Bi8 Ca8 Mo1 Se32 Y7 in C2/m, #12 | HSEsol | mass density 5.56 g/cc | energy above the lowest-energy combination of other phases 55 meV per atom
I6 O18 Pd1 Rb2 in R-3, #148 | HSE | computed smallest direct gap 3.25 eV
Ba2 Pb1 Rh2 in C2/c, #15 | r²SCAN | mass density 8.31 g/cc | energy above the lowest-energy combination of other phases 32 meV per atom | cohesion energy 3.97 eV per atom | DOS at the Fermi level 0.50 per eV per atom
Ag6 Li3 Mg1(010) slab in P21/m, #11 | r²SCAN | WF 3.67 eV
N2 Sr2 Zn1 in I4/mmm, #139 | first-order quasi-harmonic phonons in HSE06 (with r2SCAN's k-mesh correction) | quasi-harmonic atomic volume at room temperature (HSE06) 19.27 Å³ per atom | HSE06 share of the thermal expansion from γ > 0 modes offset by γ < 0 modes at room temperature 0.00 %; vs experiment: volume = 19.24 Å³/atom (diffraction)
MgAlO(PO4) in P21/c | a hybrid's calculation of manganese's light (HSE06 ΔSCF on r2SCAN+U's structure, scaled to measurement) | emission energy Eem of Mn²⁺ 1.795 eV
C2 Cr1 Ti1 in P63/mmc, #194 | r2SCAN+rVV10 | computed band gap Eg 0.00 eV
Ag8 Hg8 Ni1 Sb7 Se16 in P1, #1 | r2SCAN+rVV10 | formation energy from the elements -0.14 eV per atom